Computed values

- MgSnSeTe (P4/mmm, no. 123), -1.5% uniaxial strain along [110]: PBE cell volume per atom 27.0 A^3/atom
- barium zirconium titanium oxide (Ba2ZrTiO6) (Fm-3m, no. 225), +0.5% uniaxial strain along [001]: PET-MAD-S 1.6 (machine-learned potential) strain energy E_s 0.288 meV atom⁻¹, uniaxial tensile stress (negative in compression) 1.313 GPa
- niobium telluride (Nb3Te4) (P63/m, no. 176): r²SCAN density of states within about 0.4 eV of the Fermi energy 0.383 states/eV per atom
- scandium copper gallium oxide (ScCu2GaO4) (P-3m1, no. 164): r²SCAN (remark: doubtful) harmonic mean of the directional hole effective masses 1.907 m₀
- BiSbSe2Te (R3m, no. 160), +2.4% biaxial strain in the (0001) plane: PBE+D3(BJ) cell volume per atom 29.5 A^3/atom
- cadmium zinc oxide (CdZn4O5) (Cm, no. 8), -0.8% biaxial strain in the (001) plane: PBEsol (remark: doubtful: the gap is so narrow that the bands may be inverted) harmonic mean of the directional hole effective masses 0.177 m₀
- AuCuSn2 intermetallic (P-3m1, no. 164): LAK (remark: doubtful: it includes the strain energy of another functional's geometry) ΔE_f 0.08 eV per atom
- barium lanthanum niobium oxide (Ba2LaNbO6) (P4/mmm, no. 123): MACE-MPA-0 (machine-learned potential) cell volume per atom 17.2 A^3/atom [experiment: Ba2LaNbO6 (C2/m): volume 15.61 Å³/atom (300 K, diffraction)]
- HfF2I2 (Cmmm), at 0.5 GPa: LDA conduction-band effective mass 1.10 m₀
- CoAu2Ag intermetallic (Pmm2, no. 25), +1.5% biaxial strain in the (001) plane, other dimensions held: LDA total magnetic moment per atom 0.44 μ_B/atom
- manganese iron silicide (Mn2FeSi) (Fm-3m, no. 225): SevenNet-l3i5 (machine-learned potential) (remark: not the ground state) polycrystalline shear modulus in the Voigt-Reuss-Hill approximation 78.32 GPa, Young's modulus E in the Hill approximation 209.6 GPa, C11 247.9 GPa, C12 199.3 GPa, C44 162.3 GPa, Poisson's ratio (Voigt–Reuss–Hill average) 0.338
- zinc-blende InAs (F-43m), -1.2% biaxial strain in the (111) plane: PBEsol+D3(BJ) strain energy E_s 2.949 meV atom⁻¹, average in-plane stress (tensile positive) -1.458 GPa
- platinum palladium ruthenium silicide (Pt2Pd3RuSi3) (Pm, no. 6), -2.25% uniaxial strain along [100]: r²SCAN lattice constant a 6.008 angstrom, unit-cell edge length b 3.719 angstrom, c 6.234 angstrom, ρ 11.44 g cm⁻³, average nearest-neighbor distance ⟨d_NN⟩ 2.403 angstrom, shortest Si nearest-neighbour distance 2.336 angstrom
- cesium potassium yttrium chloride (Cs2KYCl6) (Fm-3m, no. 225): GLLB-SC (remark: doubtful) harmonic mean of the directional hole effective masses 2.819 m₀
- SrZrO3 (Pnma): HSE06@PBE calculated direct gap E_g,dir 5.687 eV
- Ti2MnSn intermetallic (Fm-3m, no. 225): PBEsol (remark: doubtful) cell volume per atom 15.5 A^3/atom
- Ru2Cu intermetallic (P4/mmm, no. 123): PBEsol cell volume per atom 14.9 A^3/atom
- Al2AsSb (R3m, no. 160): r²SCAN conduction-band effective mass 0.13 m₀
- magnesite (magnesium carbonate) (R-3c, no. 167): PBEsol ρ 3.006 g cm⁻³, average nearest-neighbor distance ⟨d_NN⟩ 1.451 angstrom, lattice constant a 4.648 angstrom, c 14.93 angstrom, mean distance between the carbon site and the 6 closest atoms 2.123 angstrom [experiment: density 3.04 g/cm³ (magnesite, synthetic), a = 4.633, c = 15.016 Å (magnesite)]
- GaAlBi2 intermetallic (P-4m2, no. 115): LDA (remark: without LO-TO splitting) highest optical phonon frequency at Γ 300 cm-1
- Ti (Im-3m): LDA density of states within about 0.2 eV of the Fermi energy 2.001 states/eV per atom, Fermi velocity averaged over the Fermi surface 3.272 10⁵ m/s
- T′-lanthanum cuprate (I4/mmm, no. 139): revTPSS (remark: doubtful) density of states within about 0.2 eV of the Fermi energy 0.110 states/eV per atom
- sodium lanthanum zirconium oxide (NaLaZr2O6) (Pmma, no. 51), Pmma order with 67% unlike pairs: MACE-MPA-0 (machine-learned potential) cell volume per atom 13.9 A^3/atom
- hafnium platinum sulfide (Hf3PtS8) (P2/m, no. 10): HSE06@PBE calculated direct gap E_g,dir 1.877 eV
- hafnium monosilicide (Cmmm, no. 65): PBE density of states within about 0.4 eV of the Fermi energy 0.506 states/eV per atom, structural energy difference relative to the Pnma form 359.0 meV atom⁻¹
- GaAl2As3 (I-4m2): PBE harmonic mean of the directional hole effective masses 0.168 m₀, polycrystalline shear modulus in the Voigt-Reuss-Hill approximation 39.99 GPa, Young's modulus E in the Hill approximation 99.35 GPa, Poisson's ratio (Voigt–Reuss–Hill average) 0.242, estimated Vickers hardness (empirical correlation) 6.039 GPa
- Pd6GeSi2 (P-6), -1.5% biaxial strain in the (0001) plane: PBE strain energy E_s 2.990 meV atom⁻¹, average in-plane stress (tensile positive) -2.239 GPa
- magnesium zinc oxide (MgZnO2) (P3m1, no. 156), +3% biaxial strain in the (0001) plane, other dimensions held: PBEsol (remark: doubtful) harmonic mean of the directional hole effective masses 0.690 m₀
- germanium telluride, 2D sheet: HSE06@PBE ionisation energy 4.10 eV
- lithium chloride (P63/mmc, no. 194): PBE ρ 2.067 g cm⁻³, average nearest-neighbor distance ⟨d_NN⟩ 2.573 angstrom, lattice constant a 3.599 angstrom, c 6.070 angstrom, mean distance between the chlorine site and the 6 closest atoms 2.573 angstrom [experiment: LiCl (rock-salt, Fm-3m): density 2.068 g/cm³ (298 K)]
- GeSi3O8 (P3, no. 143): PBEsol calculated bandgap 4.51 eV
- iron monoantimonide (Cmcm, no. 63): PBEsol cell volume per atom 16.8 A^3/atom